Computed values

rhombohedral B4C (space group R-3m) | DFT (r2SCAN) | static dielectric constant 8.7 [measured: static permittivity = 10 (rhombohedral)]
cubic Sc2O3 (space group Ia-3) | PBE0 | static dielectric constant 14.7 [measured: static permittivity = 14 (bixbyite)]
Sr5Nb4O15 (space group P-3c1) | hybrid DFT (HSE06) | static dielectric constant 80.2 [measured: static permittivity = 40 (polycrystal, 93% dense, microwave resonator)]
perovskite BaZrS3 | DFT (PBEsol) | static dielectric constant 67.5 [measured: static permittivity = 80 (distorted perovskite (GdFeO3 type), single crystal, impedance spectroscopy)]
rock-salt AgBr | DFT (PBEsol) | static dielectric constant 13.7 [measured: static permittivity = 12.4 (bromirite)]
Sr2Nb2O7 (space group Cmc21) | hybrid DFT (HSE06) | static dielectric constant 55.3 [measured: static permittivity = 42 (at 100 kHz)]
rutile MnF2 (space group P42/mnm) | r2SCAN+D3, with HSE06's ε∞ (remark: D3 may have made this false) | static dielectric constant 7.6
Li2GeO3 (space group Cmc21) | hybrid DFT (HSE06) | static dielectric constant 6.5 [measured: static permittivity = 6.36 (powder, Hakki-Coleman microwave resonator)]